Calculated properties

Task: estimate the r²SCAN+SOC result for TaLuS2 (P-6m2).
Answer: calculated energy gap 0.00 eV

Q: What does GGA-PBEsol give for cubic Ti₂RuAl (Fm3̄m) (remark: without LO-TO splitting)?
A: The highest-frequency Γ mode without LO–TO splitting is 349 cm^-1.

Q: What does GFN1-xTB (tight binding) give for cooperite (platinum(II) sulfide) (+3% axial strain in the [001] direction) (remark: doubtful: it relaxed to a cell whose proportions differ from the given one's by over 8%)?
A: The strain energy per atom is 4.303 meV atom⁻¹ and the tension-positive uniaxial stress is 2.314 GPa.

Task: estimate the r2SCAN meta-GGA result for hexagonal cadmium sulphide (at 3 gigapascals).
Answer: calculated energy gap 1.63 eV
In experiments on CdS (greenockite, P63mc) at ambient pressure, the band gap is 2.4 eV.

Q: What does PET-MAD-S 1.6 (machine-learned potential) give for O3-NaRhO₂ (biaxially strained by +3% in the (0001) plane)?
A: The strain energy per atom is 14.85 meV atom⁻¹ and the mean biaxial stress (tension positive) is 7.344 GPa.

Q: What does PET-OMAD-S (machine-learned potential) give for hexagonal-diamond germanium (P6₃/mmc) (starting from the lonsdaleite prototype)?
A: The bulk modulus B_0 is 60 GPa.
Measurements on Ge (phase not stated) find a bulk modulus of 77 GPa (powder, from equation-of-state fit, energy-dispersive X-ray diffraction).

Task: estimate the GGA-PBEsol result for cubic ordered Si₀.₁₂₅Ge₀.₈₇₅ (P4̄3m).
Answer: density 4.973 g/cc, mean distance to the closest neighbouring atom 2.427 angstrom, unit cell dimension a 5.637 angstrom, average distance between Ge and its 4 nearest neighbours 2.445 angstrom and average distance between Si and its 4 nearest neighbours 2.412 angstrom

Q: What does HSE03 give for wurtzite ZnS (P63mc) (+1.6% biaxial strain in the (0001) plane)?
A: The calculated energy gap is 3.24 eV.
Experimentally, unstrained ZnS (2H, P63mc) has a band gap of 3.91 eV (2 K, gap at Gamma).

Task: estimate the GGA-PBEsol result for hexagonal rubidium arsenide (Rb₃As) (P6₃/mmc) (remark: doubtful).
Answer: average DOS within approximately ±0.2 eV of the Fermi level 0.082 states/eV per atom

Task: estimate the GGA-PBEsol result for AlB2-type scandium diboride (P6/mmm) (at 1.5 gigapascals) (remark: without LO-TO splitting).
Answer: highest-frequency Γ mode without LO–TO splitting 770 cm^-1

Q: What does GGA-PBEsol give for rhombohedral sodium (Na) (R3̄m)?
A: The volume per atom is 36.4 Å^3/atom.
Experiment gives Na (Im-3m) a volume of 37.98 Å³/atom (78 K, diffraction).

Q: What does Tersoff (force field) give for 3C-silicon carbide (-1% axial strain in the [001] direction)?
A: The volume per atom is 10.3 Å^3/atom.
Experimentally, unstrained SiC (F-43m) has a volume of 10.35 Å³/atom (diffraction).